compound	space group	case	method	remark	result	lab value
tetragonal Li$_3$BiO$_4$	I4/mmm	-	PBEsol	-	computed smallest direct gap 1.250 eV	-
tetragonal Ca$_3$SnSe$_4$	P4/mmm	-	sX-LDA	-	computed smallest direct gap 0.600 eV	-
BaGeAs2O8	C2/m	+1.6% biaxial strain in the (001) plane, other dimensions held	HSE06	-	computed smallest direct gap 4.922 eV; median energy of optical excitations 12.04 eV	-
tetragonal HfSi$_5$N$_8$	I$\bar{4}$	-	GW (G0W0@r2SCAN)	-	computed smallest direct gap 4.951 eV	-
GaAl6Sb4As3	R3m	-	HSE06	-	computed smallest direct gap 0.956 eV	-
monoclinic ordered SrCaMg$_{0.5}$Cd$_{0.5}$P$_2$	Cm	+2% axial strain along [100] at fixed cross-section	LMBJ	-	computed smallest direct gap 1.935 eV	-
tetragonal Li₂ZnGeSe₄	I4̄2m	constrained to the Li₂ZnGeS₄ lattice	OFR2	-	computed smallest direct gap 1.862 eV	unstrained Li2ZnGeSe4 (monoclinic, Pc): band gap = 2.5 eV (approximate value)
trigonal Ga$_6$NP$_4$As	P3m1	-	HSE06	doubtful: the run may have ended in a false, metastable or unconverged electronic or spin state	computed smallest direct gap 0.295 eV	-
tetragonal Yb$_4$P$_2$O	I4/mmm	-	HSE06	4f levels left out	computed smallest direct gap 1.884 eV; median energy of optical excitations 5.330 eV	-
monoclinic Cd$_6$S$_2$Se$_3$Te	Cm	+1.6% (001) biaxial strain, out-of-plane dimension fixed	HSE06	-	computed smallest direct gap 1.206 eV; strain energy 4.909 meV/atom; average in-plane normal stress (+ tensile, − compressive) 1.659 GPa	-
tetragonal Sc$_2$YAlN$_4$	P4mm	-	HSE06	-	computed smallest direct gap 1.044 eV	-
monoclinic TlAsP$_2$S$_6$	P2$_1$	lattice fixed to that of TlSbP$_2$S$_6$	LMBJ	-	computed smallest direct gap 2.725 eV	-
alpha-lead(II) oxide	P4/nmm	-1% axial strain in the [110] direction	rVV10	-	computed smallest direct gap 1.938 eV	unstrained PbO (P4/nmm): smallest direct gap = 2.84 eV (300 K, optical absorption)
monoclinic strontium yttrium tantalate	P2$_1$/c	at 4 GPa	HSE06	-	computed smallest direct gap 5.553 eV	Sr2YTaO6 (P21/c) at ambient pressure: optical gap = 4.7 eV (at room temperature, from the onset of optical absorption)
triclinic ordered LaAl$_{0.25}$Ga$_{0.75}$O$_3$	P$\bar{1}$	-	r2SCAN+rVV10	-	computed smallest direct gap 4.830 eV	-
orthorhombic chlorogermane	Cmc2$_1$	at 3 GPa	HSE06+D3	-	computed smallest direct gap 6.077 eV	-
monoclinic C$_6$H$_{12}$	P2$_1$/c	at 1 GPa	HSE06+D3	-	computed smallest direct gap 8.443 eV	-
Ba2LuBiO6	Fm-3m	-	BEEF-vdW	-	computed smallest direct gap 1.517 eV	-
Al4As3Sb	P-4m2	-	LDA	-	computed smallest direct gap 0.926 eV	-
C10H5Cl2NO2	P-1	at 2 GPa	rVV10	-	computed smallest direct gap 2.572 eV	-
orthorhombic gallium niobate	Cmmm	-	DD-RSH-CAM	-	computed smallest direct gap 4.202 eV	-
A-type yttrium oxide	-	-2.4% axial strain in the [1$\bar{1}$00] direction	PBEsol0	-	computed smallest direct gap 6.665 eV	unstrained Y2O3 (cubic, Ia-3): band gap = 5.6 eV
PbGeSi4N8	I-4	+1.5% shear strain between [100] and [001]	r2SCAN	-	computed smallest direct gap 2.445 eV	-
orthorhombic Ta$_2$MoO$_8$	Cmm2	-	HSE06@PBE	-	computed smallest direct gap 3.235 eV	-
monoclinic PdSiSe$_3$	C2/m	+2% axial strain in the [100] direction	DSH	-	computed smallest direct gap 2.475 eV	-
orthorhombic ordered MgTe$_{0.2}$Se$_{0.8}$	Immm	+2% (100) biaxial strain, out-of-plane dimension fixed	WC	-	computed smallest direct gap 0.745 eV	-
orthorhombic ordered SnSe$_{0.5}$Te$_{0.5}$	Pmn2$_1$	+2.4% axial strain in the [100] direction	evGW@r2SCAN	-	computed smallest direct gap 1.030 eV	-
rhombohedral AlB$_6$N$_7$	R3	-	HSE06	-	computed smallest direct gap 5.385 eV	-
orthorhombic cadmium aluminate	Imma	-	HSE06	-	computed smallest direct gap 3.884 eV; directionally averaged hole effective mass (harmonic mean) 1.080 m0	-
Pb4SSeTe2	Imma	-	HSE06	-	computed smallest direct gap 0.986 eV	-
orthorhombic tin(II) bromide	Pnma	-	DD-r2SCANH	-	computed smallest direct gap 3.617 eV	band gap = 3.4 eV
zinc aluminate spinel	Fd$\bar{3}$m	+0.5% axial strain in the [110] direction	PBEsol	-	computed smallest direct gap 3.932 eV	-